Simulation summary

DFT-r2SCAN run on ScIrO₄ in P2₁/c, #14 finished: Wulff shape elongation = 1.15, flatness of the Wulff polyhedron = 1.14, percentage area of the main crystallographic form in the equilibrium habit = 22 %, weighted surface energy of the Wulff shape = 1.40 J/m^2, ΔE_f (5 nm particle) = -1.929 eV/atom, ECS sphericity = 0.92
an independent-particle absorption spectrum (r2SCAN, shifted to HSE06's gap) run on Sr₆Ce₂O₉ in Cmcm, #63, gap: HSE06, wavelength: 589, thickness: 500 finished: computed absorption onset offset E_onset − E_g = 0.23 eV, 589 nm refractive index = 1.90, birefringence Δn at 589 nm = 0.018
DFT-HSE06 run on xenotime YPO4 in I41/amd finished: computed minimum direct energy gap = 8.04 eV; vs experiment: optical gap 8.55 eV (powder, 7 K, exciton peak in VUV luminescence excitation spectrum)
DFT-r2SCAN run on Mg₃Pt₃Ru₄Ir₂O₂₄ in Immm, #71 finished: net spin moment = 0.0 μB per atom
DFT-r2SCAN run on orthorhombic PbO(100) surface (remark: on (100), next to O and Pb) finished: E_FS(H₂ dissociation, adjacent fragments, r²SCAN) = 1.30 eV
DFT-HSE06 run on ordered Ba₀.₇₅Ca₀.₂₅O in R3̄m, #166 finished: formation enthalpy = -2.6 eV/atom
DFT-r2SCAN run on Pa₂SnO₆ in C2/c, #15 finished: formation enthalpy = -3.3 eV/atom
DFT-r2SCAN run on Cr₂B(112) surface in I4/mcm, #140, without spin polarization finished: vacuum work function = 4.0 eV; vs experiment: Cr2B (phase not stated): work function 2.46 eV (thermionic emission)
r2SCAN+rVV10 run on Sn3O4F4 in P2/c finished: energy relative to competing phases = 42 meV atom⁻¹
r2SCAN+D3 run on OsI3 in P63/mcm finished: elastic shear modulus = 8 GPa, E-modulus = 22 GPa
DFT-r2SCAN run on LiTa4Os5 in C2/m, (310) surface finished: vacuum work function = 4.5 eV
DFT-r2SCAN run on Ti₄TaN₅(310) surface in I4/m, #87 finished: vacuum work function = 2.8 eV
DFT-r2SCAN run on Li2BaSrGa2N4 in P21 finished: bulk modulus B = 90 GPa
DFT-r2SCAN run on NiCuAl3 in P-3m1 finished: volume = 14 A^3/atom
PBEsol with ACBN0's U's run on Tl2Si2O7 in C2/m finished: ⟨U_p⟩ (ACBN0, most electronegative anion) = 8.0 eV
DFT-r2SCAN run on Hf7Mo9Si8 in Pm, (001) surface finished: E_surf = 2.5 J/m^2
PBEsol, at the ground state's structure run on KGd3O2NI3 in Fmmm finished: estimated energy of the trivalent cerium 5d state below the bottom of the conduction band = 0.15 eV
DFT-r2SCAN run on Hf2Zr3Ge5 in I4/mmm finished: bulk modulus B = 118 GPa
r2SCAN+U run on MoO₂ in I4₁/amd, #141 finished: net spin moment = 0.7 μB per atom
r2SCAN+rVV10 run on RbKPbSnBr₂Cl₄(102) surface in P2₁/m, #11 finished: E_surf = 0.3 J/m^2
DFT-HSE06 run on CaLu₂O₄ in Fd3̄m, #227 finished: computed minimum direct energy gap = 5.53 eV, computed band gap including spin-orbit coupling = 5.42 eV
DFT-HSE06 run on LiMgInF₆ in P321, #150 finished: computed band gap E_g = 7.7 eV
DFT-r2SCAN run on OsSeS(0001) surface in R3, #146 finished: E_surf = 1.5 J/m^2
DFT-r2SCAN run on Bi4Nb10WTcO36 in P-1 finished: elastic shear modulus = 71 GPa, E-modulus = 171 GPa